Simulation summary

[r2SCAN] Hf1 Ni1 Si2 V2 (R-3m, No. 166): density of states within about 0.2 eV of the Fermi energy = 0.774 states/eV per atom
[PBEsol] Au1 Ni2 Pt2 Sc1 (Imm2, No. 44): density of states within about 0.2 eV of the Fermi energy = 0.822 states/eV per atom
[PBEsol] YO (yttrium monoxide) (Fm-3m, No. 225): density of states within about 0.2 eV of the Fermi energy = 0.391 states/eV per atom, average electron speed at the Fermi level = 8.664 10⁵ m/s, VRH shear modulus G = 90.32 GPa, VRH Young's modulus = 227.4 GPa, elastic stiffness constant C11 = 349.9 GPa, elastic stiffness constant C12 = 60.54 GPa
[rev-vdW-DF2] HgSnBi2 (Fm-3m), at 4.5 GPa (remark: doubtful): density of states within about 0.2 eV of the Fermi energy = 0.632 states/eV per atom, average electron speed at the Fermi level = 8.692 10⁵ m/s
[HSE06] Ba1 Cu2 Pt3 (P6/mmm, No. 191), -2.4% uniaxial strain along [0001]: density of states within about 0.2 eV of the Fermi energy = 0.223 states/eV per atom, strain-induced change in total energy = 5.814 meV atom⁻¹, uniaxial stress (+ tensile, − compressive) = -4.371 GPa
[HSE06] Ag (silver), +0.75% biaxial strain in the (111) plane: density of states within about 0.2 eV of the Fermi energy = 0.238 states/eV per atom, average electron speed at the Fermi level = 16.08 10⁵ m/s
[PBEsol] Mg4 Pd3 Zn1 (R-3m, No. 166): density of states within about 0.2 eV of the Fermi energy = 0.349 states/eV per atom
[MS0] P1 Pd2 Sn1 Sr1 (I4mm, No. 107), on the lattice of SrPd2GeP: density of states within about 0.2 eV of the Fermi energy = 0.376 states/eV per atom
[r2SCAN] ScRh4Al3 (Pmmm): density of states within about 0.2 eV of the Fermi energy = 0.265 states/eV per atom
[HSE06] Ba2AgAu4Sb3 (P-4m2), +2.25% uniaxial strain along [110]: density of states within about 0.2 eV of the Fermi energy = 0.228 states/eV per atom
[MS0] Ni2AgSb (P4/mmm): density of states within about 0.2 eV of the Fermi energy = 0.583 states/eV per atom, average electron speed at the Fermi level = 4.891 10⁵ m/s
[LDA (VWN)] Pd1 Pt1 Si2 (P4/mmm, No. 123): density of states within about 0.2 eV of the Fermi energy = 0.362 states/eV per atom, average electron speed at the Fermi level = 8.669 10⁵ m/s
[rev-vdW-DF2] Se5 Sn3 Te1 (Cm, No. 8): density of states within about 0.2 eV of the Fermi energy = 0.514 states/eV per atom
[OFR2] Ba1 Bi1 Ca1 O6 Sn1 (F-43m, No. 216), at 9 GPa: density of states within about 0.2 eV of the Fermi energy = 0.101 states/eV per atom
[LDA] Zr2Cu3AgGe4 (C222), on the lattice of Zr2Cu3AgSi4: density of states within about 0.2 eV of the Fermi energy = 0.284 states/eV per atom
[HSE06] Hf2 O1 Sn1 (Fdd2, No. 43), at 4 GPa: density of states within about 0.2 eV of the Fermi energy = 0.175 states/eV per atom
[PBEsol] Au7Li (I4/mmm), on the lattice of Au7Cu (remark: doubtful): density of states within about 0.2 eV of the Fermi energy = 0.260 states/eV per atom
[PBEsol] Co2 Ge1 Mn1 (Fm-3m, No. 225), +3% biaxial strain in the (001) plane, other dimensions held: density of states within about 0.2 eV of the Fermi energy = 0.349 states/eV per atom, average electron speed at the Fermi level = 4.758 10⁵ m/s, spin polarization P close to the Fermi level = 92.58 %, largest atomic spin magnetic moment = 3.065 Bohr magnetons, magneto-crystalline anisotropy energy per atom (positive values indicate an easy axis) = -0.008 meV atom⁻¹, MAE per unit volume (positive for easy-axis anisotropy) = -0.108 MJ/m³; vs experimental value: unstrained Co2 Ge1 Mn1 (Fm-3m): ordered moment = 3.25 μB (for Mn, XMCD)
[HSE06] Au1 Ba2 Pt3 Sn4 (P-4m2, No. 115): density of states within about 0.2 eV of the Fermi energy = 0.396 states/eV per atom
[r2SCAN] Ge1 Sc2 Te4 (R3m, No. 160): density of states within about 0.2 eV of the Fermi energy = 0.191 states/eV per atom
[LDA] Ir3 Y2 Zr1 (P4/mmm, No. 123): density of states within about 0.2 eV of the Fermi energy = 0.487 states/eV per atom
[LDA] Au1 Y1 Zn4 (F-43m, No. 216): density of states within about 0.2 eV of the Fermi energy = 0.576 states/eV per atom
[OFR2] B4 Mg1 Mn2 Mo1 (Pmmm, No. 47): density of states within about 0.2 eV of the Fermi energy = 0.488 states/eV per atom
[HSE06] SnSe (tin selenide) (I4/mmm, No. 139): density of states within about 0.2 eV of the Fermi energy = 0.041 states/eV per atom